Simulation summary

H2 Na1 O2 Rb1 (space group Pm, #6); PBE+D3; mean atomic volume: 16 Å³/atom
Se2 Sn1 Te1 Zn2 (space group P3m1, #156), at 1.5 GPa; DFT (PBE); mean atomic volume: 26 Å³/atom
ordered Ga0.875Al0.125Sb (space group P3m1, #156); PET-OMAD-S (machine-learned potential); mean atomic volume: 29 Å³/atom
Ga2 Ge2 Te5 (space group P-3m1, #164), -1.2% biaxial strain in the (0001) plane; DFT-LDA; mean atomic volume: 26 Å³/atom
nisbite (nickel diantimonide), -1.2% biaxial strain in the (001) plane; DFT (PBE); mean atomic volume: 21 Å³/atom; vs observed: unstrained NiSb2 (Pnnm): volume = 19.00 Å³/atom (diffraction)
In4GaAlSb6 (space group P3m1); r2SCAN meta-GGA; mean atomic volume: 33 Å³/atom
lithium zinc thiophosphate (LiZnPS4) (space group I-4, #82), at 0.5 GPa; DFT (PBEsol); mean atomic volume: 20 Å³/atom; vs observed: LiZnPS4 (I-4) at ambient pressure: volume = 20.96 Å³/atom (diffraction)
ordered MnS0.5Se0.5 (space group P-6m2, #187), at 5 GPa; DFT (PBEsol); mean atomic volume: 14 Å³/atom
willemite-II silicon nitride, +3% biaxial strain in the (111) plane; DFT (PBE); mean atomic volume: 10 Å³/atom; vs observed: unstrained Si3N4 (P63/m): volume = 10.39 Å³/atom (150 K, diffraction)
In6 La1 (space group P4/nbm, #125); MACE-MPA-0 (machine-learned potential); mean atomic volume: 28 Å³/atom
InGaTe2 (space group P4/mmm); MACE-MPA-0 (machine-learned potential); mean atomic volume: 28 Å³/atom
Ruddlesden-Popper Sr2ZrO4, +2.4% biaxial strain in the (001) plane; DFT (PBE); mean atomic volume: 16 Å³/atom
CuP2SbSe6 (space group P-31c), +1.6% biaxial strain in the (11-20) plane; PBE+D3(BJ); mean atomic volume: 24 Å³/atom
CoNi3Cu2Sn6 (space group P-3m1); MACE-MPA-0 (machine-learned potential); mean atomic volume: 18 Å³/atom
GaVO2Se2 (space group P-6m2); PBE+D3(BJ); mean atomic volume: 15 Å³/atom
Mg1 O1 S1 (space group R3m, #160), +1.6% biaxial strain in the (0001) plane; vdW-DF; mean atomic volume: 16 Å³/atom
Hf2 O9 Sn1 Sr3 (space group P-3m1, #164); MACE-MPA-0 (machine-learned potential); mean atomic volume: 14 Å³/atom
rock-salt indium nitride, +0.8% biaxial strain in the (001) plane; MACE-MPA-0 (machine-learned potential); mean atomic volume: 13 Å³/atom; vs observed: unstrained InN (P63mc): volume = 15.39 Å³/atom (diffraction)
Nb1 O8 Ta1 V2 (space group C222, #21), -3% biaxial strain in the (001) plane; DFT (PBE); mean atomic volume: 12 Å³/atom
PZT 50/50 (Pb2ZrTiO6) (space group R3m, #160); CHGNet 0.3.0 (machine-learned potential); mean atomic volume: 14 Å³/atom
Ga4S3Te3 (space group Immm), at 1 GPa; DFT-LDA; mean atomic volume: 21 Å³/atom
ordered Mg0.5Zn0.5O (space group P3m1, #156); MACE-MPA-0 (machine-learned potential); mean atomic volume: 12 Å³/atom
AgVP2 (space group R-3m); DFT (PBEsol); mean atomic volume: 15 Å³/atom
Al2 Br1 Cl2 P1 (space group P2/m, #10); PBE+D3(BJ); mean atomic volume: 26 Å³/atom
Al1 Mo3 (space group Immm, #71); WC; mean atomic volume: 15 Å³/atom
Al3 Ir1 Ru4 Ti2 (space group P4mm, #99); PET-OMat-S (machine-learned potential); mean atomic volume: 14 Å³/atom
As6 Ga5 In1 (space group Pmm2, #25); GFN1-xTB (tight binding); mean atomic volume: 24 Å³/atom
6H-zinc sulfide (space group P63mc, #186), started as P63mc (form 2); DFT (PBE); mean atomic volume: 20 Å³/atom; vs observed: ZnS (4-layer polytype, P63mc): volume = 19.81 Å³/atom (diffraction)
Ga1 Na1 S2 (space group I4/mcm, #140); r2SCAN meta-GGA; mean atomic volume: 20 Å³/atom
Ni1 Ru1 Si4 (space group R-3m, #166), at 5 GPa; PET-OMat-S (machine-learned potential); mean atomic volume: 14 Å³/atom
beta′-AgZn; r2SCAN meta-GGA; mean atomic volume: 16 Å³/atom; vs observed: volume = 15.72 Å³/atom (diffraction)
Au1 Cl4 Ga1 (space group C2/m, #12), at 2 GPa; PET-OMat-S+D3(BJ) (machine-learned potential); mean atomic volume: 22 Å³/atom